Within LDA, the (110) facet of RuPt4Pd [P4/mmm, no. 123] (7.7 Å slab) (remark: doubtful: it includes the strain energy of another functional's geometry) is found to have a surface energy σ of 2.61 J m⁻².
When BiSeI (Pnma) is measured, the electron affinity is 4.1 eV (film, UPS ionisation energy minus the measured optical gap). Within HSE06@PBE, the (010) facet of BiSeI [Pnma, no. 62] (4.2 Å slab) is found to have an electron affinity of 3.80 eV.